Computed values

| Crystal | Symmetry | Functional | Remark | Average high-frequency dielectric constant | Direction-averaged n(0) | experiment |
|---|---|---|---|---|---|---|
| Ba2PI | R-3m, #166 | PBEsol | doubtful | 6.144 | 2.479 | - |
| ZnGeN2 | R-3m, #166 | LDA | doubtful | 8.366 | 2.892 | ZnGeN2 (alloy, P63mc): refractive index = 2.35 (film, at 632.8 nm, rutile prism coupling) |